First-principles data

PBE+D3(BJ) predicts that ordered Ge₀.₅Si₀.₅BiCl (space group Pmm2) (remark: doubtful) has an average DOS within approximately ±0.2 eV of the Fermi level of 0.356 states/eV per atom.

MACE-MPA-0 (machine-learned potential) predicts that YFe₃ (space group R3̄m) ((0001) biaxial strain, ε = -0.8%) has an average volume per atom of 15.4 Å^3/atom.

GGA-PBE gives HfRu2N3 (space group P-3m1) an average DOS within approximately ±0.2 eV of the Fermi level of 0.648 states/eV per atom.

GGA-PBE predicts that HfTiGeSi3 (space group C2) (-0.8% biaxial strain in the (010) plane) has an average DOS within approximately ±0.2 eV of the Fermi level of 0.339 states/eV per atom, a ΔE vs. the undeformed cell of 2.603 meV per atom and an average in-plane stress (σxx + σyy)/2 (tensile > 0) of -3.254 GPa.

GGA-PBE gives Y₄Sb₂S₃ (space group P4̄3m) an average volume per atom of 33.9 Å^3/atom.

In experiments on LaNbO4 (C2/c), the optical gap is 4.35 eV (from a fit that allows for excitons, at an unstated temperature, by diffuse reflectance, on a powder). B3LYP predicts that LaNbO4 (space group P-4m2) (on the lattice of LuNbO4) has a calculated min. direct gap of 3.120 eV.

CHGNet 0.3.0 (machine-learned potential) predicts that MgZnSiO₄ (space group C2/m) has an average volume per atom of 10.9 Å^3/atom.

PBE+D3 predicts that NaBiSe2 (space group P4/mmm) has an energy relative to the R3̄m ordering of 111.3 meV per atom.

MACE-MPA-0+D3(BJ) (machine-learned potential) predicts that Hf₂SiN₄ (space group I4̄2d) ((001) biaxial strain, ε = -1.2%) has a ΔE vs. the undeformed cell of 3.821 meV per atom and an average in-plane stress (σxx + σyy)/2 (tensile > 0) of -4.194 GPa.

GGA-PBEsol gives MgCdHF₃ (space group Cmcm) ((001) biaxial strain, ε = +1%) an average volume per atom of 12.6 Å^3/atom.

GGA-PBEsol predicts that ordered Hf₀.₇₅Zr₀.₂₅O₂ (space group P4̄2m) (-2% [001] uniaxial strain) has an average volume per atom of 10.8 Å^3/atom.

GGA-PBE gives Mo3Cr3Si2 (space group R32) (+1.5% uniaxial strain along [0001]) an average volume per atom of 13.3 Å^3/atom.

As measured, unstrained C (diamond, Fd-3m) has an electronic permittivity of 5.7 and a refractive index of 2.417 (visible light). As measured, unstrained C (graphite, P63/mmc) has a size of the birefringence of 0.5 (single crystal). GGA-PBE predicts that diamond (carbon) ((001) biaxial strain, ε = +1.5%) has a mean clamped-ion dielectric constant of 5.795, an orientationally averaged refractive index in the long-wavelength limit of 2.407 and a linear birefringence (e-ray index minus o-ray index) of -0.042.

PBE0@PBE predicts that Sr₂Ca₂As₂O (space group Cmm2) (+2% (100) biaxial strain, out-of-plane dimension fixed) has a calculated energy gap of 2.75 eV.

r2SCAN meta-GGA gives NbP (niobium phosphide) (space group P6̄m2) an average volume per atom of 16.0 Å^3/atom.

GGA-PBE gives Fe (iron) (space group I4/mmm) (+1.6% strain along [100], no Poisson relaxation) an average nearest-neighbor distance of 2.418 Å, a minimum distance from Fe to its nearest neighbors of 2.418 Å and a maximum first-shell bond length around iron of 2.520 Å.